Simulation summary

According to r2SCAN+U, Ca3Mn2O7 in Cmcm, orthorhombic has a calculated least direct gap of 1.57 eV. In experiments on Ca3Mn2O7 (Cmc21), the band gap is 1.29 eV (polycrystal, 295 K, diffuse reflectance). At the HSE level, SrZrO3 in R-3 shows a calculated least direct gap of 6.39 eV and a calculated band gap with spin-orbit coupling of 6.33 eV. According to HSE, CsGdHgSe3 in Cmcm has a calculated least direct gap of 2.35 eV and a calculated band gap with spin-orbit coupling of 2.25 eV. In experiments on CsGdHgSe3 (Cmcm), the band gap is 2.53 eV (orthorhombic, single crystal, (001) face) and the band gap is 2.54 eV (orthorhombic, single crystal, (010) face). At the HSE level, MgRbScSe3 in P2_1/m, monoclinic shows a calculated least direct gap of 2.76 eV and a calculated band gap with spin-orbit coupling of 2.70 eV. At the HSE level, Bi2NiPtO8 in P2/m shows a calculated least direct gap of 0.88 eV. According to HSE, Rb3MoF7 in Cm has a calculated least direct gap of 4.32 eV. At the GW (G0W0 from r2SCAN) level, Ba2CoWO6 in Fm-3m shows a calculated least direct gap of 2.64 eV, a calculated band gap with spin-orbit coupling of 2.33 eV, a quasiparticle weight at valence top of 0.64 and a quasiparticle weight at conduction bottom of 0.67. Experimentally, Ba2CoWO6 (Fm-3m) has a band gap of 2.46 eV (powder, diffuse reflectance). At the HSE level, BaAgAuSe2 in Cmme shows a calculated least direct gap of 1.45 eV, a calculated band gap with spin-orbit coupling of 1.26 eV and a calculated least direct gap with spin-orbit coupling of 1.38 eV. According to HSE, La2Se5U in Pnma, orthorhombic has a calculated least direct gap of 1.52 eV. At the HSE level, AuV2O6 in P-1 shows a calculated least direct gap of 1.67 eV and a calculated band gap with spin-orbit coupling of 1.55 eV. According to r2SCAN+rVV10, C8H17BrN2 in P2_1, monoclinic has a calculated least direct gap of 5.19 eV. According to HSE, MgNa2Se2 in Ibam, orthorhombic has a calculated least direct gap of 3.15 eV and a calculated band gap with spin-orbit coupling of 3.09 eV. According to r2SCAN+rVV10, S6SrTe3 in Cmc2_1, orthorhombic has a calculated least direct gap of 0.86 eV and a calculated band gap with spin-orbit coupling of 0.63 eV. According to r2SCAN+rVV10, O6Pb3W in P2_1/c, monoclinic has a calculated least direct gap of 2.38 eV and a calculated band gap with spin-orbit coupling of 2.25 eV. According to r2SCAN+U, CoO5SrTe in C2/c, monoclinic has a calculated least direct gap of 1.96 eV and a calculated band gap with spin-orbit coupling of 1.92 eV. According to HSE, AmH6IrNa in F-43m, cubic has a calculated least direct gap of 1.22 eV.